[HSE06] Ti3GeO (Pm-3m), on the lattice of Ti3PbO (remark: doubtful): longitudinal wave velocity of the polycrystalline aggregate = 5.106 km s⁻¹, speed of sound (shear waves, polycrystal) = 3.851 km s⁻¹, θD from elastic constants = 493.2 K
[HSE06] CoPdZnO4 (Imma): calculated band gap Eg = 0.00 eV
[r2SCAN] HfZr6In (Amm2), +1.6% uniaxial strain along [001], other dimensions held: average distance from each atom to its closest neighbor = 3.158 Å, shortest Zr–neighbor distance in the first coordination shell = 3.141 Å, maximum first-shell bond length around zirconium = 3.389 Å
[EAM (force field)] FeCoPd6 (P4/mmm), at 5 GPa: V/N = 13.7 Å^3/atom
[HSE06] Ba2BiTaO6 (C2/m), +3% biaxial strain in the (010) plane, other dimensions held: calculated band gap Eg = 3.59 eV; vs expt.: Ba2BiTaO6 (R-3): band gap 3.2 eV (film, 40 nm, optical absorption)
[PET-OMat-S (machine-learned potential)] Mg3HgS3Se (Amm2): bulk modulus B = 50 GPa
[r2SCAN] Hf2NbMo3 (R-3m): calculated band gap Eg = 0.00 eV
[SOGGA] SrMg5P4 (P-3m1): hole eff. mass (directional harmonic avg.) = 0.296 m₀
[rev-vdW-DF2] SeOCl2 (P21/m), at 2 GPa: calculated band gap Eg = 2.24 eV
[PBEsol] CsNaBr2 (P4/nmm): electron effective mass = 0.35 m₀
[PET-OMAD-S (machine-learned potential)] NbW (P4/mmm): configurational energy (Fd-3m ordering taken as zero) = 17.72 meV atom⁻¹
[PBEsol] CaCoFeGe2 (I-4m2), on the lattice of CaIrFeGe2: density of electronic states g(E) within roughly 0.2 eV on either side of the Fermi level = 0.632 states/eV per atom, near-EF spin polarization = -28.15 %, largest single-site spin moment (m_max) = 0.672 Bohr magnetons, magnetocrystalline anisotropy energy density (positive for an easy axis) = -0.380 MJ/m³, orbital contribution to the magnetic moment of the most magnetic element = 0.019 Bohr magnetons